Simulation summary

Task: estimate the optB88-vdW result for TaWAs₂Cl₂ [P6̄m2] (remark: doubtful: it includes the strain energy of another functional's geometry).
Answer: formation energy per atom -0.11 eV atom⁻¹

Q: What does PBE+U give for Ca4Cr6MoO16 [Fmm2]?
A: The formation energy per atom is -2.38 eV atom⁻¹.

Task: estimate the PBEsol result for LuScGa6N8 [C2/m].
Answer: formation energy per atom -0.54 eV atom⁻¹

Task: estimate the MACE-MPA-0 (machine-learned potential) result for HfSnO₄ [P4̄2₁m].
Answer: formation energy per atom -2.73 eV atom⁻¹

Task: estimate the PBE result for Cu2SnMoTe6 [R3].
Answer: formation energy per atom 0.01 eV atom⁻¹

Q: What does r2SCAN give for Li6O2ClBr [P4/mmm]?
A: The formation energy per atom is -1.94 eV atom⁻¹.

Q: What does PBE give for Sn₂SiGeO₈ [Pm]?
A: The formation energy per atom is -1.76 eV atom⁻¹.

Task: estimate the PBEsol result for LiCo₆P₄ [P6̄m2].
Answer: formation energy per atom -0.75 eV atom⁻¹

Task: estimate the PET-OMat-S (machine-learned potential) result for PtCu [Amm2].
Answer: formation energy per atom 0.03 eV atom⁻¹

Task: estimate the rSCAN result for In₂GaAlO₆ [Cm] (remark: doubtful: it includes the strain energy of another functional's geometry).
Answer: formation energy per atom -2.15 eV atom⁻¹

Q: What does PBE give for Pb₂HfTaO₆ [P4/mmm]?
A: The formation energy per atom is -2.31 eV atom⁻¹.

Task: estimate the PBEsol result for GeSi₂N₄ [Cc] (remark: doubtful: it includes the strain energy of another functional's geometry).
Answer: formation energy per atom -0.83 eV atom⁻¹

Q: What does PW91 give for CdCuS₂ [R3m] (remark: doubtful: it includes the strain energy of another functional's geometry)?
A: The formation energy per atom is -0.35 eV atom⁻¹.

Q: What does LAK give for Mg₂SnGeO₆ [R3] (remark: doubtful: it includes the strain energy of another functional's geometry)?
A: The formation energy per atom is -2.39 eV atom⁻¹.

Q: What does MACE-MPA-0 (machine-learned potential) give for β-Cu₂P₂O₇?
A: The formation energy per atom is -1.75 eV atom⁻¹.

Q: What does LDA give for Sc₂GaAlO₆ [R3]?
A: The formation energy per atom is -3.35 eV atom⁻¹.

Task: estimate the SevenNet-l3i5 (machine-learned potential) result for InCuS [Pma2] (remark: doubtful: it includes the strain energy of another functional's geometry).
Answer: formation energy per atom -0.12 eV atom⁻¹

Task: estimate the SevenNet-0 (machine-learned potential) result for In₂GaAlP₄ [Cm].
Answer: formation energy per atom -0.35 eV atom⁻¹

Q: What does PBE give for HfVS₄ [P4̄m2] (remark: doubtful: it includes the strain energy of another functional's geometry)?
A: The formation energy per atom is -0.83 eV atom⁻¹.

Q: What does PET-OMat-S (machine-learned potential) give for Ag₂PdH₄ [I4/mmm]?
A: The formation energy per atom is 0.15 eV atom⁻¹.

Q: What does PBEsol give for Fe₂Co [I4/mmm] (remark: not the ground state)?
A: The formation energy per atom is 0.09 eV atom⁻¹.

Task: estimate the rSCAN result for CoNiGeSi [P4mm] (remark: doubtful: it includes the strain energy of another functional's geometry).
Answer: formation energy per atom -0.18 eV atom⁻¹

Q: What does r2SCAN+SOC give for HfZrTi₂Si₈ [Amm2] (remark: doubtful: it includes the strain energy of another functional's geometry)?
A: The formation energy per atom is -0.57 eV atom⁻¹.

Q: What does MACE-MPA-0+D3(BJ) (machine-learned potential) give for HfSiO₄ [P4̄m2]?
A: The formation energy per atom is -2.89 eV atom⁻¹.
Experiment gives HfSiO4 (I41/amd) a formation enthalpy of -2050 kJ/mol (powder, 298 K, drop solution calorimetry).